Simulation summary

Compound, Space group, System, observed, Theory, Calculated energy gap [eV]
ordered W0.5Mo0.5Pt, Pmmm, -, -, HSEsol, 0.00
Cd2P2O7 (cadmium diphosphate), C2/m, -, -, HSE06, 4.89
ZrTi2HfO8, Cmmm, with the lattice vectors of ZrTi2GeO8, -, HSE06, 3.97
In2Al2AsSb3, Pmm2, -, -, HSE06, 0.97
MoCu2Ag, P4/mmm, with the lattice vectors of MoPt2Ag, -, r²SCAN, 0.00
Sr2ZnAsSb, P21/m, -, -, DD-PBE0, 0.95
TiSb2, P4/nmm, -, -, HISS, 0.00
Ag3SiF7, Cm, "(100) biaxial strain, ε = +4.5%", -, DD-r2SCANH+SOC, 5.15
PbSbO2I, Cmcm, -, "PbSbO2I (alloy, I4/mmm): band gap 2.48 eV (UV/Vis diffuse reflectance)", HSE06, 2.54
CsN2, I4/mmm, with the lattice vectors of CsO2, -, HSE06, 0.00
ScYN2, Pmm2, -, -, TASK, 0.88
MgCdO2, Pmmn, -, -, HSE06, 2.50